DFT results

PET-MAD-S 1.6 (machine-learned potential) gives C3Ge2Pb (space group P3m1, trigonal) (remark: doubtful: it includes the strain energy of another functional's geometry) an energy of formation of 1.0 eV/atom.
PET-OMat-S (machine-learned potential) predicts that ordered In0.4Al0.6As (space group R3m, rhombohedral) has an energy of formation of -0.4 eV/atom.
r2SCAN gives GePdPtSi (space group P21/m, monoclinic) (remark: doubtful: it includes the strain energy of another functional's geometry) an energy of formation of -0.5 eV/atom.
PBEsol gives SnSi5Ge3C3 (space group Pm) an energy of formation of 0.3 eV/atom.
r2SCAN gives ordered Ba0.5Sr0.5PbO3 (space group Imm2, orthorhombic) an energy of formation of -1.9 eV/atom.
WC gives AlNbN2Br2 (space group Pm) (remark: doubtful: it includes the strain energy of another functional's geometry) an energy of formation of -0.9 eV/atom.
PET-MAD-S 1.6+D3(BJ) (machine-learned potential) predicts that ordered InAs0.8Sb0.2 (space group Cm, monoclinic) has an energy of formation of -0.3 eV/atom.
PBE+D3(BJ) gives a sheet of HfZrSe4 (space group C2/m) (1 layer) an energy of formation of -1.2 eV/atom.
PBEsol predicts that LiBiHf2O6 (space group R3) has an energy of formation of -2.7 eV/atom.
PBEsol gives IrK4O4 (space group I4/m, tetragonal) an energy of formation of -1.2 eV/atom.
MACE-MPA-0 (machine-learned potential) predicts that Y4Ti3SnO14 (space group R-3m) has an energy of formation of -3.3 eV/atom.
PET-OMAD-S (machine-learned potential) predicts that ordered Si0.5Ge0.5 (space group P3m1, trigonal) has an energy of formation of 0.0 eV/atom.
Experiment gives MoC (P-6m2) a formation enthalpy of -8.4 kJ/mol (simple hexagonal, 298 K). r2SCAN gives gamma-MoC (space group P-6m2) an energy of formation of -0.2 eV/atom.
LDA predicts that NbO4Ti (space group Cmmm, orthorhombic) has an energy of formation of -3.2 eV/atom.
Measurements on HfTiO4 (orthorhombic alpha-PbO2 type, disordered, Pbcn) find a formation enthalpy of -2034 kJ/mol (powder, 298 K, oxide-melt solution calorimetry with tabulated oxide enthalpies). LDA predicts that HfTiO4 (space group I-4m2) (remark: doubtful: it includes the strain energy of another functional's geometry) has an energy of formation of -3.6 eV/atom.
r2SCAN predicts that ordered In0.5Ga0.5B3N2P2 (space group Cm, monoclinic) has an energy of formation of -0.1 eV/atom.
MACE-MPA-0 (machine-learned potential) predicts that CoFe2Ni3Pt2 (space group C2/m, monoclinic) has an energy of formation of -0.1 eV/atom.
PBE predicts that ordered Si0.125Ge0.875 (space group P-43m, cubic) has an energy of formation of 0.0 eV/atom.
PBE+D3(BJ) gives LaTe6Y (space group Amm2, orthorhombic) an energy of formation of -1.0 eV/atom.
PBE gives ordered Sn0.5Ge0.5Sb2Te4 (space group P2/m, monoclinic) an energy of formation of 0.0 eV/atom.
Experimentally, HfO2 (monoclinic, P21/c) has a formation enthalpy of -1113 kJ/mol (298 K). vdW-DF-C09 gives rutile HfO2 (space group P42/mnm) (remark: doubtful: it includes the strain energy of another functional's geometry) an energy of formation of -3.8 eV/atom.
optB86b-vdW gives a sheet of S2Se4Sn3 (space group Cm, monoclinic) (1 layer thick) (remark: doubtful: it includes the strain energy of another functional's geometry) an energy of formation of -0.3 eV/atom.
PBE gives AlLuO3 (space group Imma, orthorhombic) (remark: doubtful: it includes the strain energy of another functional's geometry) an energy of formation of -3.2 eV/atom.
PET-OMat-S (machine-learned potential) gives AgAuPd4Sn4 (space group Pm, monoclinic) an energy of formation of -0.4 eV/atom.